DFT results

r2SCAN+rVV10 run on ordered InSe0.5S0.5 (#156) finished: volume = 32.2 Å³ per atom
r2SCAN+rVV10 run on NaPrTe2 (sodium praseodymium telluride) (#227) finished: volume = 33.3 Å³ per atom; vs lab value: volume = 33.19 Å³/atom (diffraction)
r²SCAN run on AgScS2O8 (#12) finished: volume = 13.7 Å³ per atom
r²SCAN run on Ga4SnS7 (gallium tin sulfide) (#7) finished: volume = 23.5 Å³ per atom; vs lab value: volume = 22.91 Å³/atom (293 K, diffraction)
r²SCAN run on Sr4Nb2O9 (strontium niobium oxide) (#176) finished: volume = 15.7 Å³ per atom
r²SCAN run on Bi2O2(SO3) (P1) finished: volume = 14.5 Å³ per atom
r²SCAN run on BaFeN2 (barium iron nitride) (#64) finished: volume = 15.8 Å³ per atom
r²SCAN run on Na2BaMgP2O8 (#147) finished: volume = 12.1 Å³ per atom; vs lab value: volume = 12.17 Å³/atom (diffraction)